DFT results

Q: What does WC give for MnFe2Si (space group Fm-3m)?
A: The magnetic moment per atom is 0.75 μB per atom.
Experiment gives MnFe2Si (Fm-3m) a saturation moment per atom of 0.525 μB (magnetization).

Q: What does PBE give for Cs2MnS2 (space group Ibam) (+2% uniaxial strain along [001], other dimensions held)?
A: The magnetic moment per atom is 1.00 μB per atom.

Task: estimate the r2SCAN+rVV10 result for VSSe (space group P-6m2) (+2% biaxial strain in the (0001) plane).
Answer: magnetic moment per atom 0.33 μB per atom

Q: What does PBE give for MgCo16Al12 (space group I-43m)?
A: The magnetic moment per atom is 0.63 μB per atom.

Q: What does PBE give for FeCoB2 (space group P2_1/m) (uniaxial strain ε = +3% along [100])?
A: The magnetic moment per atom is 0.25 μB per atom.

Q: What does BLYP give for CrNiTe2 (space group R3m) (remark: doubtful)?
A: The magnetic moment per atom is 0.66 μB per atom.

Task: estimate the PBE result for CoFe2Ni (space group Pmm2).
Answer: magnetic moment per atom 1.85 μB per atom

Q: What does PBE give for MnCoPdNi (space group Pmmm) (biaxially strained by -2% in the (100) plane)?
A: The magnetic moment per atom is 1.53 μB per atom.

Q: What does r²SCAN give for Hf2VTiO8 (space group Pmm2)?
A: The magnetic moment per atom is 0.08 μB per atom.

Q: What does PBE give for MnFe2Ni9 (space group P-3m1) (+3% biaxial strain in the (0001) plane)?
A: The magnetic moment per atom is 1.24 μB per atom.

Task: estimate the PBE result for Na2CoSnO4 (space group C2/m) (biaxially strained by +2% in the (001) plane).
Answer: magnetic moment per atom 0.38 μB per atom

Task: estimate the PBE result for FePtCo6 (space group P4/mmm).
Answer: magnetic moment per atom 1.64 μB per atom